Calculated properties

[r2SCAN] melilite-type Nd2Be2SiO7 (remark: signs depend on the cell's orientation): d14 coefficient for second-harmonic generation = 0.55 pm/V
[r2SCAN + SOC] Ba3WO6 (Fm-3m), holes: maximum PF/τ at 300 K = 53 ×10¹⁰ W/(m K² s), maximum PF/τ at 600 K = 68 ×10¹⁰ W/(m K² s), maximum PF/τ at 900 K = 72 ×10¹⁰ W/(m K² s)
[r2SCAN + SOC] SrAg2GeSe4 (#23), conduction electrons (remark: The undoped crystal's own electrons and holes change the coefficient by 10 μV/K or more up to 10¹⁹ per cm³ at 600 K and up to 10¹⁹ at 900 K, and the second set's often at heavier doping and lower temperature too. Those values hang on the gap, and on giving electrons and holes the same relaxation time. r2SCAN usually makes a gap too narrow. HSE06 gives these bands a gap of 0.73 eV): maximum S²σ/τ at 300 K for abs(S) ≥ 100 μV/K = 4.6 ×10¹⁰ W/(m K² s), maximum S²σ/τ at 600 K for abs(S) ≥ 100 μV/K = 14 ×10¹⁰ W/(m K² s)
[r2SCAN + SOC] TiGeO4 (#65), conduction electrons: thermopower at 900 K for a doping level of 1e+18 cm⁻³ = -612 μV/K, thermopower at 900 K for a doping level of 1e+19 cm⁻³ = -414 μV/K, thermopower at 900 K for a doping level of 1e+20 cm⁻³ = -228 μV/K, thermopower at 900 K for a doping level of 1e+21 cm⁻³ = -103 μV/K
[r2SCAN+rVV10] orpiment (diarsenic trisulfide), calculated at 300 K: lattice thermal conductivity along the a axis within a single 100 nm grain = 2.3 W/(m·K), b-axis lattice thermal conductivity of a single 100 nm grain = 0.69 W/(m·K), κ_L along c in a single 100 nm grain = 4.4 W/(m·K)
[HSE06 + SOC] beta-silicon nitride, holes in the valence band: thermopower at 900 K for a doping level of 1e+18 cm⁻³ = 717 μV/K, thermopower at 900 K for a doping level of 1e+19 cm⁻³ = 519 μV/K, thermopower at 900 K for a doping level of 1e+20 cm⁻³ = 323 μV/K, thermopower at 900 K for a doping level of 1e+21 cm⁻³ = 153 μV/K
[r2SCAN] lithium peroxide (#136) (remark: without LO-TO splitting): highest Γ-point phonon frequency = 876 1/cm [measured: Li2O2 (P63/mmc): highest zone-centre phonon 790 cm⁻¹ (powder, Raman)]
[r2SCAN + SOC] barylite-1O (BaBe2Si2O7), conduction electrons: thermopower at 300 K for a doping level of 1e+18 cm⁻³ = -391 μV/K, thermopower at 300 K for a doping level of 1e+19 cm⁻³ = -202 μV/K, thermopower at 300 K for a doping level of 1e+20 cm⁻³ = -63 μV/K
[r2SCAN+rVV10] Cs3BiSe3 (#198), calculated at 300 K: median free path of the heat carriers = 9.6 nm, κ-weighted median phonon speed = 0.95 km/s, median phonon lifetime (heat-carrying modes) = 7.2 ps
[r2SCAN] Mg2ZnTeO6 (#146) (remark: signs depend on the cell's orientation): linear EO (Pockels) coefficient r33 = 3.86 pm/V, linear EO (Pockels) coefficient r13 = 1.03 pm/V, linear EO (Pockels) coefficient r11 = -0.68 pm/V, linear EO (Pockels) coefficient r51 = 0.68 pm/V, linear EO (Pockels) coefficient r41 = 0.31 pm/V, linear EO (Pockels) coefficient r22 = -0.07 pm/V
[r2SCAN + SOC] zinc orthostannate (#65) (remark: The undoped crystal's own electrons and holes change the coefficient by 10 μV/K or more up to 10¹⁸ per cm³ at 900 K, and the second set's often at heavier doping and lower temperature too. Those values hang on the gap, and on giving electrons and holes the same relaxation time. r2SCAN usually makes a gap too narrow. HSE06 gives these bands a gap of 2.49 eV): equilibrium electron-hole pair density of the undoped crystal at 900 K = 3.3e+16 cm⁻³
[r2SCAN+rVV10] La4N2Te3 (C2/m): vibrational Helmholtz energy A_vib at 50 K = 31 meV/atom, vibrational Helmholtz energy A_vib at 100 K = 25 meV/atom, vibrational Helmholtz energy A_vib at 200 K = 1 meV/atom, vibrational Helmholtz energy A_vib at 298 K = -33 meV/atom, vibrational Helmholtz energy A_vib at 600 K = -180 meV/atom, vibrational Helmholtz energy A_vib at 1000 K = -433 meV/atom